First-principles data

DFT-r2SCAN gives NaTiS2 (space group P-3m1) an a-axis lattice constant of 3.511 angstrom, a c of 6.782 angstrom, a density ρ of 3.095 g/cm³, a mean nearest-neighbour distance of 2.567 angstrom, a shortest Ti–X distance (X in the first shell) of 2.483 angstrom and a longest Ti–X distance (X = first-shell neighbor) of 2.483 angstrom.

HSE06+D3 predicts that CH4 (space group I-43m, No. 217) (at 1 GPa) (remark: doubtful) has an orientationally averaged effective hole mass (harmonic average) of 1.622 mₑ.

DFT-r2SCAN gives gamma-TiAl (space group P4/mmm) a frequency of the lowest Γ-point optical mode (negative values denote imaginary frequencies) of 279.6 cm-1.

DFT-PBEsol gives Mn2V3Pt2Ni3 (space group P4/mmm) a ΔHf of -0.19 eV atom⁻¹.

DFT-PBEsol gives CaZrN2O8 (space group P-3, No. 147) (remark: without LO-TO splitting) a top zone-centre optical mode of 1157 cm-1.

DFT-r2SCAN predicts that MnGa2SbO8 (space group Cmmm, No. 65) has a magnetic moment of 0.17 μB per atom.

PET-OMat-S (machine-learned potential) predicts that Pd8Al (space group I4/mmm, No. 139) (remark: without LO-TO splitting) has a top zone-centre optical mode of 217 cm-1.

PBEsol+D3 gives C22H32Se4 (space group P-1, No. 2) (using the C22H32S4 cell parameters) (remark: doubtful) an electron band mass of 3.41 mₑ.

DFT (LDA) gives MoInO4 (space group Cmmm, No. 65) a calculated band gap of 0.00 eV.

WC gives Ca2LaPt2PdGa3 (space group Amm2, No. 38) (at 6 GPa) an electronic density of states near the Fermi level (within about 0.2 eV) of 0.534 states/eV per atom.

DFT-r2SCAN predicts that V5IrSi2 (space group P-4m2, No. 115) has an electronic density of states near the Fermi level (within about 0.2 eV) of 0.625 states/eV per atom.

WC predicts that InB3N4 (space group Cm, No. 8) has a calculated band gap of 0.17 eV.

DFT-PBEsol gives CsKMgPb (space group Ama2, No. 40) an electronic density of states near the Fermi level (within about 0.2 eV) of 0.404 states/eV per atom, a G_VRH of 5.44 GPa, an isotropic Young's modulus in the Voigt–Reuss–Hill (VRH) scheme of 14.14 GPa, an energy difference ΔE with respect to the P21/m phase of 6.97 meV atom⁻¹, a ν_VRH of 0.299 and a longitudinal sound velocity vl (polycrystalline) of 2.213 km s⁻¹.

DFT-HSE06 predicts that CsRbLa2O4 (space group P-6m2, No. 187) has a ΔHf of -2.69 eV atom⁻¹.

PET-OMat-S (machine-learned potential) gives Mg2PbSnSe4 (space group P2/m, No. 10) a K0 of 54 GPa.

Experimentally, C4H5NO3 (P212121) at ambient pressure has a volume of 9.60 Å³/atom (295 K, diffraction). r2SCAN+rVV10 predicts that C4H5NO3 (space group P212121, No. 19) (at 4 GPa) has an atomic volume of 7.5 Å^3/atom.